Calculated properties

Within HSE06, zircon (ZrSiO4) is found to have a theoretical E_g^dir of 6.77 eV, a density ρ of 4.66 g/cm3 and an energy relative to the most stable decomposition products of -20 meV/atom. Experimentally, it has a density of 4.7 g/cm³ (α). Cs2GeHgO4 (space group I-4, no. 82) was studied in r2SCANh, where its theoretical E_g^dir equals 2.98 eV and its density ρ equals 6.38 g/cm3. Within r2SCAN+U, FeAsO4 (space group Cmcm) is found to have a theoretical E_g^dir of 2.35 eV. Cs2I9Tl7 (space group Fmmm, no. 69) was studied in PBE, where its theoretical E_g^dir equals 2.67 eV. Within r2SCAN, MnO4Tc (space group P21/c, no. 14) is found to have a theoretical E_g^dir of 0.37 eV. Within HSE06, AuSiAs (space group Cc) is found to have a theoretical E_g^dir of 0.87 eV. Ca2Ni3Mn2O12 (space group P-1) was studied in r2SCAN+U, where its theoretical E_g^dir equals 1.47 eV. Within HSE06, Ag3LiTe4Ti (space group P-43m, no. 215) is found to have a theoretical E_g^dir of 1.95 eV. Within HSE06, Cl3Co8O17P4 (space group P1, no. 1) is found to have a theoretical E_g^dir of 2.67 eV and a density ρ of 3.97 g/cm3. Within HSE06, NbSe2I2 (space group C2/m) is found to have a theoretical E_g^dir of 1.88 eV. NaScP2S6 (space group Fdd2) was studied in HSE06, where its theoretical E_g^dir equals 3.81 eV. Within PBE, orthorhombic silver sulphate (space group Fddd, no. 70) is found to have a theoretical E_g^dir of 1.46 eV. lanthanum beryllate (space group Ima2, no. 46) was studied in HSE06, where its theoretical E_g^dir equals 4.88 eV. Within HSE06, CsBa2BrCl4 (space group I4/mcm) is found to have a theoretical E_g^dir of 6.08 eV. BBaF7Zn (space group P21, no. 4) was studied in HSE06, where its theoretical E_g^dir equals 8.15 eV. ordered AgTe0.5S1.5 (space group Cmc21, no. 36) was studied in HSE06, where its theoretical E_g^dir equals 2.20 eV. LiBaSmSe3 (space group Cmcm) was studied in PBE (remark: 4f levels left out), where its theoretical E_g^dir equals 1.63 eV. Fe2NaO4Rb (space group P21, no. 4) was studied in PBE, where its theoretical E_g^dir equals 1.60 eV. Within HSE06, FLi7N2 (space group C2, no. 5) is found to have a theoretical E_g^dir of 2.02 eV, a density ρ of 1.50 g/cm3 and an energy relative to the most stable decomposition products of 57 meV/atom. Ba3Lu4O9 (space group C2/m, no. 12) was studied in HSE06, where its theoretical E_g^dir equals 4.35 eV, its density ρ equals 8.20 g/cm3 and its energy relative to the most stable decomposition products equals 92 meV/atom. Measurements on Ba3Lu4O9 (R3) find a band gap of 5.64 eV (powder, diffuse reflectance). SrY2TiO6 (space group P21) was studied in HSE06, where its theoretical E_g^dir equals 5.02 eV. Ba2MnNbO6 (space group C2/c) was studied in r2SCAN+U, where its theoretical E_g^dir equals 1.22 eV. Within r2SCAN+U+rVV10, V2O3(OH) (space group P21) is found to have a theoretical E_g^dir of 0.50 eV. Bi2CaF8 (space group I4/mmm, no. 139) was studied in HSE06, where its theoretical E_g^dir equals 5.37 eV.